Within r2SCAN meta-GGA, Au$_8$Zn$_2$Al [C2/m] (-2% isotropic strain within the (100) plane) is found to have a cell volume per atom of 16.7 Å³ per atom. Within PBEsol+DMFT, Fe$_2$Pd$_3$Ni$_3$ [Pmmm] (-3% isotropic strain within the (001) plane) is found to have a calculated band gap E$_g$ of 0.00 eV. Ba$_3$Sb$_2$P$_4$ [C2/c] was studied in SevenNet-0 (machine-learned potential) (remark: doubtful: it relaxed to a cell whose proportions differ from the given one's by over 8%), where its cell volume per atom equals 31.1 Å³ per atom. Within DFT (PBEsol), wurtzite-kesterite Cu$_2$ZnSiS$_4$ (-1% uniaxial deformation along [100]) is found to have a conduction-band effective mass of 0.21 m0. In$_5$BP$_4$Sb$_2$ [Cm] was studied in DFT (PBEsol), where its cell volume per atom equals 25.2 Å³ per atom. Within N12, In3GaN3Sb [P3m1] (+1% uniaxial strain along [0001]) is found to have a density of states within about 0.2 eV of the Fermi energy of 0.205 states/eV per atom. Within GFN1-xTB (tight binding), 2H-WSe$_2$ [P6$_3$/mmc] ([11-20], [1-100] shear strain component = +3.38%) is found to have a hole effective mass (harmonic mean over directions) of 0.770 m0, a ΔE vs. the undeformed cell of 5.322 meV atom⁻¹ and a shear stress of 2.671 GPa. Experimentally, WSe2 (monolayer, P63/mmc) has a hole mass of 0.45 m_e (monolayer, temperature dependence of Shubnikov-de Haas oscillation amplitude). NbSe$_2$ [P4$_2$/mnm] was studied in r2SCAN meta-GGA, where its density of states within about 0.2 eV of the Fermi energy equals 0.548 states/eV per atom. Ag$_2$CdGeS$_4$ [Pmn2$_1$] was studied in r2SCAN meta-GGA, where its cell volume per atom equals 23.0 Å³ per atom. GaLuO$_3$ [R3m] was studied in rev-vdW-DF2, where its calculated smallest valence-to-conduction band gap at the same k-point equals 1.202 eV. Cu2HgSiSeS2Te [Cm] (+2% uniaxial strain along [001]) was studied in SevenNet-l3i5 (machine-learned potential), where its ΔE vs. the undeformed cell equals 1.280 meV atom⁻¹ and its σ$_{uniaxial}$ (tensile > 0) equals 0.927 GPa. Within PET-OMat-S (machine-learned potential), Ti$_7$Ga$_2$O$_6$ [C2/m] (remark: without LO-TO splitting) is found to have a maximum zone-center phonon frequency (no LO-TO splitting) of 621 1/cm. Within DFT-LDA, Mo2GeSe6 [C2/m] is found to have a density of states within about 0.2 eV of the Fermi energy of 0.289 states/eV per atom. ordered Hf$_{0.25}$Zr$_{0.75}$Co [Pmmm] was studied in SCAN (remark: doubtful: it includes the strain energy of another functional's geometry), where its formation enthalpy equals -0.45 eV per atom. Within r2SCAN+D3(BJ), Ti$_3$S$_4$Te$_2$ [P-3m1] is found to have a formation enthalpy of -1.33 eV per atom. Within DFT (PBEsol), Cs$_2$SI$_2$Br$_4$ [I4/mmm] is found to have a formation enthalpy of -0.99 eV per atom.